Within rVV10, AuGaMgSr (R3m, rhombohedral) is found to have a formation energy per atom of -0.42 eV/atom.
La4SSc4Se (C2/m, monoclinic) was studied in HSE06 hybrid DFT, where its formation energy per atom equals -0.58 eV/atom.
Within DFT-LDA, BaCaSn (Pnma, orthorhombic) is found to have a volume per atom of 35.2 Å3/atom.
PtSnS2Se2 (Pm) (at 6 GPa) was studied in rVV10, where its volume per atom equals 20.4 Å3/atom.
Within HISS, Hf2VMo2 (R-3m) is found to have a mean density of states in a window of roughly ±0.2 eV centred on EF of 0.676 states/eV per atom.
GeO4Ti (I-4m2, tetragonal) was studied in SevenNet-l3i5 (machine-learned potential) (remark: without LO-TO splitting), where its ω_max(Γ) equals 677 cm⁻¹.
Within DFT-LDA, Ga2Al4N3As3 (Cm) (-0.8% uniaxial strain along [100]) is found to have a volume per atom of 15.6 Å3/atom.
Ga2In2PSb3 (P3m1, trigonal) (+1.6% uniaxial strain along [0001]) was studied in r2SCAN meta-GGA, where its lowest zone-center optical phonon frequency (negative if imaginary) equals 30.35 cm⁻¹.
Within DFT (PBEsol), P2SSe2 (Immm, orthorhombic) is found to have a formation energy per atom of 0.02 eV/atom.
YLuNi2Sb2 (P-4m2) was studied in r2SCAN meta-GGA, where its volume per atom equals 20.6 Å3/atom.
HgNi (Pm-3m, cubic) (-0.75% biaxial strain in the (001) plane) was studied in r2SCAN meta-GGA, where its volumetric mass density equals 14.32 g/cc, its average nearest-neighbor distance ⟨dNN⟩ equals 2.693 Å, its smallest first-neighbour distance of mercury equals 2.693 Å, its d_max from Hg to its first coordination shell equals 2.693 Å and its relative change in the (001) interplanar spacing equals 1.413 %. Measurements on unstrained HgNi (AuCu (L1_0) type, P4/mmm) find a density of 15.4 g/cm³ (X-ray density, X-ray diffraction).
Cd2Cs4SiSn (Amm2, orthorhombic) was studied in PET-OMat-S (machine-learned potential), where its formation energy per atom equals -0.12 eV/atom.
Ga2Ge3InLa3Y3 (C2, monoclinic) (+1.5% biaxial strain in the (001) plane) was studied in PET-OMat-S (machine-learned potential) (remark: without LO-TO splitting), where its ω_max(Γ) equals 177 cm⁻¹.
BaGa2SSeTe2 (Ama2, orthorhombic) was studied in r2SCAN+D3(BJ)-ATM, where its electron band mass equals 0.38 m0.
zinc-blende BeSe (F-43m) (+1.5% shear strain between [001] and [110]) was studied in DFT (PBEsol), where its lowest zone-center optical phonon frequency (negative if imaginary) equals 505.6 cm⁻¹, its orientation-averaged phonon thermal conductivity at 300 K equals 110.1 W/(m K) and its directionally averaged lattice thermal conductivity at 300 K without isotope scattering equals 264.9 W/(m K).
Within r2SCAN+SOC, BiCsF6Rb2 (R3, rhombohedral) (+0.5% biaxial strain in the (0001) plane) is found to have a volume per atom of 23.3 Å3/atom.
4H-S2Sn (+1.5% shear strain between [1-100] and [11-20]) was studied in TASK, where its calculated VBM–CBM gap equals 2.15 eV. Experiment gives unstrained S2Sn (4-layer polytype, P63mc) a band gap of 2.22 eV (optical absorption).
Sb2Se5 (C2/c) was studied in optB86b-vdW, where its mean density of states in a window of roughly ±0.4 eV centred on EF equals 0.432 states/eV per atom.
AlGaSe5 (I-4) (at 1.5 GPa) was studied in DFT (PBEsol) (remark: without LO-TO splitting), where its ω_max(Γ) equals 374 cm⁻¹.
Within r2SCAN+SOC, HfNbTa2Ge2 (Cmcm) is found to have a calculated VBM–CBM gap of 0.00 eV.
InO3PSr3 (P6_3/mmc, hexagonal) was studied in mTASK, where its electron band mass equals 0.33 m0.
Within HSE06 hybrid DFT, Fe5Ir (Cmmm, orthorhombic) (remark: without LO-TO splitting) is found to have an ω_max(Γ) of 295 cm⁻¹.
Br2CdF2Rb2 (I4/mmm, tetragonal) was studied in r2SCAN+D3(BJ), where its calculated VBM–CBM gap equals 3.89 eV.
rhombohedral FeLaO3 (R-3c, rhombohedral) was studied in r2SCAN+rVV10, where its volume per atom equals 12.1 Å3/atom. When FeLaO3 (Pnma) is measured, the volume is 12.10 Å³/atom (50 K, diffraction).